DFT results

Experiment gives bulk CuGaSe2 (chalcopyrite, I-42d) a band gap of 1.68 eV. When a (110)-oriented chalcopyrite CuGaSe2 surface (slab thickness = 3.9 Å) is calculated with HSE06+D3(BJ), the theoretical smallest direct gap is 2.901 eV.

Measurements on bulk Ga2O3 (β, C2/m) find a smallest direct gap of 4.9 eV (ARPES). When a (100)-oriented monoclinic Ga2O3 surface (slab thickness = 17.9 Å) is calculated with PBE0@PBE, the theoretical smallest direct gap is 4.735 eV.

When a sheet of Sn2SSe3 [Pm] (1 layer) is calculated with HSE, the theoretical smallest direct gap is 1.585 eV.

We ran HSE06@PBE on a sheet of HfSSe [P21/m] (2 layers) and found that its theoretical smallest direct gap is 1.538 eV.

When HfZrSeS5 [Pm] is calculated with HSE06@PBE, the theoretical smallest direct gap is 1.644 eV.

We ran HSE on a (110)-oriented Na2Mg2SbAs surface [Pmma] (slab thickness = 9.0 Å) and found that its theoretical smallest direct gap is 1.531 eV.

We ran GGA-PBEsol on the (100) surface of alpha-CdSO4 [Pmn21] (13.0 Å film) and found that its theoretical smallest direct gap is 3.364 eV.

When bulk InP (zincblende, F-43m) is measured, the band gap is 1.42 eV (direct). We ran DFT-LDA on a (110)-oriented zinc-blende InP surface (slab thickness = 10.5 Å) and found that its theoretical smallest direct gap is 0.887 eV.

We ran HSE06@PBE on a (010)-oriented Cd2ZnS2Se surface [Imm2] (slab thickness = 12.1 Å) and found that its theoretical smallest direct gap is 2.404 eV.

In experiments on bulk AlAs (F-43m), the smallest direct gap is 3.13 eV (Γ point). We ran HSE06@PBE on a (10-10)-oriented wurtzite AlAs surface (slab thickness = 3.5 Å) and found that its theoretical smallest direct gap is 3.290 eV.

In the lab, bulk Ge2SSe (alloy, Pnma) shows a smallest direct gap of 1.38 eV (polarised absorption and photoreflectance). When a sheet of Ge2SSe [P21/m] (2 layers) is calculated with r2SCAN+rVV10, the theoretical smallest direct gap is 1.612 eV.

We ran GGA-PBEsol on HfZrTi2O8 [I-4m2] and found that its theoretical smallest direct gap is 3.410 eV.

We ran HSE06@PBE on a (001)-oriented scheelite HfGeO4 surface (slab thickness = 10.6 Å) and found that its theoretical smallest direct gap is 5.538 eV.

We ran revPBE on Bi2O2Se [I4/mmm] and found that its theoretical smallest direct gap is 1.356 eV.

When a (010)-oriented Al5P2As2Sb surface [Imm2] (slab thickness = 8.1 Å) is calculated with HSE, the theoretical smallest direct gap is 1.751 eV.

When the (010) surface of GeSi3 [Pmn21] (7.8 Å film, hydrogen-capped) is calculated with HSE06@PBE, the theoretical smallest direct gap is 1.828 eV.

When a (11-20)-oriented Zn2SeS surface [P3m1] (slab thickness = 5.8 Å) is calculated with PBE0+D3(BJ)-ATM, the theoretical smallest direct gap is 4.264 eV.

When a sheet of Ge2SbAlS5 [P3m1] (1-layer slab) is calculated with rev-vdW-DF2, the theoretical smallest direct gap is 0.858 eV.

When a (001)-oriented BaSeS3 surface [P21/m] (slab thickness = 13.6 Å) is calculated with PBE+D3(BJ), the theoretical smallest direct gap is 1.022 eV.

We ran revPBE on AuAgI2 [R3m] and found that its theoretical smallest direct gap is 0.433 eV.

When Bi5SbTe9 [Cm] is calculated with rVV10, the theoretical smallest direct gap is 0.187 eV.

When CuPt-ordered In2PAs is calculated with HSE, the theoretical smallest direct gap is 0.885 eV.

When bulk BAs (zinc blende, F-43m) is measured, the smallest direct gap is 4.12 eV (300 K, spectroscopic ellipsometry). When a sheet of BAs [P63/mmc] (2 layers thick) is calculated with HSEsol, the theoretical smallest direct gap is 0.652 eV.

Experiment gives Al0.5In0.5N (alloy, wurtzite, P63mc) an optical gap of 2.56 eV (film, sputtered on sapphire, degenerate n-type 10^20-10^21 cm-3, Burstein-Moss shifted). When a (11-20)-oriented InAlN2 surface [R3m] (slab thickness = 8.3 Å) is calculated with HSE06@PBE, the theoretical smallest direct gap is 1.978 eV.